Compound & Space group & Case & Functional & Remark & Result & experiment \\
\hline
barium strontium oxide Ba2SrO3 & Immm & uniaxial strain ε = -3% along [010] & DD-r2SCANH & - & calculated smallest direct gap 4.311 eV & - \\
Ca-Y-Pt compound CaY2Pt3 & P4/mmm & - & MACE-MPA-0 (machine-learned potential) & - & lowest optical phonon at the zone centre (negative if imaginary) 46.14 cm⁻¹ & - \\
GaMoO4F & P4/nmm & - & PBEsol & - & volume 13.1 Å³/atom & - \\
Cd2SnSiBi4 & I-4 & - & HSEsol+SOC & - & calculated band gap 0.00 eV & - \\
Mo-Al compound Mo4Al3 & I4/mmm & - & PET-OMat-S (machine-learned potential) & - & shear modulus (Hill average) 83.76 GPa; Young's modulus (Hill average) 216.3 GPa; elastic constant C11 266.8 GPa; elastic constant C12 129.5 GPa; elastic constant C13 133.1 GPa; elastic constant C33 230.4 GPa & - \\
strontium silver oxide SrAgO2 & Cmmm & - & PBEsol & - & formation energy -1.52 eV/atom & - \\
V-Re compound V2Re & P-3m1 & - & SCAN & - & density of states within about 0.2 eV of the Fermi level 0.606 states/eV per atom; mean Fermi velocity 4.974 10⁵ m/s & - \\
rhombohedral LaGaO3 & R-3c & - & MACE-MPA-0+D3(BJ) (machine-learned potential) & - & volume 11.9 Å³/atom & volume 11.91 Å³/atom (diffraction) \\
niobium tin sulfide Nb2SnS6 & P-3m1 & - & LAK & doubtful: it includes the strain energy of another functional's geometry & formation energy -0.92 eV/atom & - \\
Nb-Pt compound NbPt2 & Immm & - & GAM & - & volume 16.1 Å³/atom & volume 15.60 Å³/atom (diffraction) \\
strontium lutetium tungsten oxide Sr2LuWO6 & C2/m & +6.75% [100]/[010] shear strain & AM05 & - & density of states within about 0.2 eV of the Fermi level 0.339 states/eV per atom & - \\
Ga4Te3Se3 & P1 & at 8 GPa & PBEsol & - & lowest optical phonon at the zone centre (negative if imaginary) 41.69 cm⁻¹ & - \\